In2AsP (space group P-4m2), (112) surface | r²SCAN | IP 5.23 eV
nickel sulfate (space group Pnma), temperature: 300 | Boltzmann equation in the hybrid HSE06 (remark: without scattering by spins) | average κ_L at 300 K (HSE06, BTE) 2.26 W/m·K | lattice contribution to the thermal conductivity at 300 K, minimized over direction (Boltzmann equation, HSE06 hybrid functional) 1.90 W/m·K | κ_ph anisotropy ratio (max/min, 300 K, HSE06-BTE) 1.49
La3Ti2N6 (space group I4/mmm) | linear response in r²SCAN | EPC constant λ 0.27
cubic boron arsenide | HSEsol | cell volume per atom 13.4 A^3/atom; vs experiment: volume = 13.63 Å³/atom (diffraction)